Calculated properties

formula & symmetry & system & functional & formation energy per atom [eV atom⁻¹] & observed \\
\hline
AlFe$_2$NiTe$_2$ & P6$_3$/mmc, hexagonal & - & r2SCAN & -0.2 & - \\
MgBiSe$_2$ & R-3m, rhombohedral & - & r2SCAN+rVV10 & -0.6 & - \\
HfMg$_4$N$_4$ & Cmcm, orthorhombic & - & r2SCAN & -1.1 & - \\
Ta$_2$O$_3$F$_3$ & Pmmm, orthorhombic & - & r2SCAN & -3.1 & - \\
Cr$_2$Ta & Fd-3m, cubic & - & LDA & -0.1 & formation enthalpy -27 kJ/mol (at 298 K, from earlier thermochemical measurements) \\
AgSi$_2$P$_3$ & Cmc2$_1$, orthorhombic & - & HSEsol & -0.2 & - \\
Ti2Al3Ge & Amm2 & - & r2SCAN & -0.4 & - \\
K10Zn4Ge4Se3S14 & Imm2 & - & HSE06 & -1.1 & - \\
La2NiTiO6 & P21/c & - & r2SCAN+U & -3.2 & - \\
Al$_2$HgSiSb$_4$ & I-42m, tetragonal & - & r2SCAN & -0.1 & - \\
Zn$_2$SrN$_2$ & P-3m1, trigonal & - & r2SCANh & -0.4 & - \\
HgTe$_3$ & C2, monoclinic & - & r2SCAN & -0.1 & - \\
SrSb2Te2Se8 & C2221 & no spin & r2SCAN & -0.4 & - \\
Re$_5$Mo$_3$Zr$_4$ & P-6m2, hexagonal & - & r2SCAN & -0.3 & - \\
Re$_2$TaTi & R-3m, rhombohedral & - & PBEsol & -0.4 & - \\
Sn$_3$Ti$_2$O$_{10}$ & Pca2$_1$, orthorhombic & - & r2SCAN & -2.4 & - \\